rock-salt BaO (Fm-3m) / r2SCAN meta-GGA (remark: without LO-TO splitting) / top zone-centre optical mode 104 cm⁻¹; vs observed: highest zone-centre phonon = 146 cm⁻¹ (infrared TO mode)
CaPt$_6$B$_2$ (P6/mmm, #191) / MS2 (remark: doubtful: it includes the strain energy of another functional's geometry) / formation energy -0.46 eV atom⁻¹
Ga3BN3As (P3m1) / MACE-MPA-0 (machine-learned potential) / formation energy -0.13 eV atom⁻¹
Ba$_2$SrCaSe$_4$ (Cmmm, #65) / r2SCAN meta-GGA / hole eff. mass (directional harmonic avg.) 0.485 m_0 / largest normal-mode wavenumber at the simulation cell's Brillouin-zone center 172.6 cm⁻¹ / enthalpy of mixing ΔH$_{mix}$ from the Cmmm end members Ba$_3$CaSe$_4$ and Sr$_3$CaSe$_4$ 34.84 meV/atom
Na$_2$H$_2$ClF$_3$ (Pm, #6), (001) biaxial strain, ε = +4.5% / DFT (PBEsol) / average volume per atom 15.4 Å³ per atom
NbMoCu6 (P4/mmm) / r2SCAN meta-GGA / formation energy 0.21 eV atom⁻¹
HfSi2 (P6222) / PET-MAD-S 1.6 (machine-learned potential) (remark: without LO-TO splitting) / top zone-centre optical mode 330 cm⁻¹
Ta$_5$VCN$_2$ (P3m1, #156) / DFT (PBEsol) / c$_{44}$ 120.8 GPa / ν$_{VRH}$ 0.290 / polycrystalline longitudinal elastic wave velocity v$_l$ 5.621 km s⁻¹ / transverse elastic wave velocity in the polycrystal 3.055 km s⁻¹ / θ$_D$ from elastic constants 432.8 K
ZnCd$_3$Se$_2$Te$_2$ (Cmm2, #35) / PET-OMat-S (machine-learned potential) / incompressibility 41 GPa
TiPt3In2 (P4/mmm) / DFT (PBEsol) / incompressibility 170 GPa
CdHf$_3$N$_4$ (Pm-3m, #221) / mBEEF / N(E) within ~0.2 eV of E$_F$ 0.155 states/eV per atom
AsPO$_2$F$_6$ (P-1, #2) / DFT-LDA (remark: doubtful: it includes the strain energy of another functional's geometry) / formation energy -2.36 eV atom⁻¹